DFT results

[BEEF-vdW] La2PtTe in R-3m, no. 166: lowest zone-centre optic mode frequency (negative when imaginary) = 79.60 cm^-1
[PBEsol] In6PAs5 in P-4m2, no. 115: VRH shear modulus G = 26.89 GPa, E_VRH = 69.77 GPa, elastic tensor component C11 = 98.84 GPa, elastic tensor component C12 = 27.80 GPa, elastic tensor component C13 = 45.58 GPa, elastic tensor component C33 = 80.34 GPa
[PET-OMat-S (machine-learned potential)] In3GaNAs3 in Amm2: lowest zone-centre optic mode frequency (negative when imaginary) = -68.70 cm^-1
[N12] BeOsSi in I4mm, no. 107: Debye temperature from elastic wave velocities = 625.2 K
[B3PW91] Ga2AlBP4 in P-42m, no. 111: computed VBM–CBM gap = 2.19 eV
[PBEsol] LaIrGe in P4/nmm, no. 129: in-plane ρ0 × λ (⊥ c) = 36.18 10⁻¹⁶ Ω m², product of resistivity and electron mean free path along the c direction = 27.64 10⁻¹⁶ Ω m², νH = 0.272, longitudinal sound speed in the polycrystalline material = 3.588 km/s, S-wave velocity of the polycrystalline material = 2.008 km/s, Debye temperature from elastic wave velocities = 240.1 K
[PBEsol] Rb2K2BeAs2 in R-3m, no. 166: Debye temperature from elastic wave velocities = 156.7 K
[PBEsol] trigonal BaSi2 in P-3m1, +0.75% biaxial strain in the (0001) plane: in-plane ρ0 × λ (⊥ c) = 18.24 10⁻¹⁶ Ω m², product of resistivity and electron mean free path along the c direction = 26.01 10⁻¹⁶ Ω m², total energy per atom referenced to zero strain = 1.159 meV atom⁻¹, avg. in-plane stress (+ = tension) = 0.927 GPa
[TASK] InPbTe in R-3m, no. 166, lattice fixed to that of InGeTe: DOS within ~0.2 eV of EF = 0.152 states/eV per atom
[PBEsol] SrRuO3 in I4/mcm, +1% uniaxial strain along [001]: DOS within ~0.2 eV of EF = 0.507 states/eV per atom, spin polarization near the Fermi level = -16.37 %, largest local spin magnetic moment μ_spin = 0.981 μB, total energy per atom referenced to zero strain = 0.907 meV atom⁻¹, applied uniaxial stress (σ > 0 for tension) = 2.406 GPa [experiment: unstrained SrRuO3 (Pnma): ordered moment 1.4 μB (for Ru, neutron powder diffraction)]
[r²SCAN+D3(BJ)] WMo3SSe7 in P3m1, no. 156: lattice parameter a = 3.283 Å, cell parameter along the c axis = 25.89 Å, density ρ = 7.259 g cm⁻³, average nearest-neighbor distance ⟨dNN⟩ = 2.506 Å, shortest S–X distance (X in the first shell) = 2.420 Å, d_max from S to its first coordination shell = 2.420 Å
[PBEsol] IrGe2 in Pnnm, no. 58: compression modulus = 154 GPa
[WC] Na2AgAuS2 in P-6m2, no. 187: mean atomic volume = 20.5 Å³/atom
[PBEsol] ScInS3 in P21/m, no. 11 (remark: doubtful: it relaxed to a cell whose proportions differ from the given one's by over 8%): ΔEf = -1.25 eV atom⁻¹
[HSE06] K2HfH6 in P-62m, no. 189, +1% biaxial strain parallel to (0001): computed min. direct gap = 5.246 eV
[HSE06] Pt2Pd2In in Immm, no. 71: computed VBM–CBM gap = 0.00 eV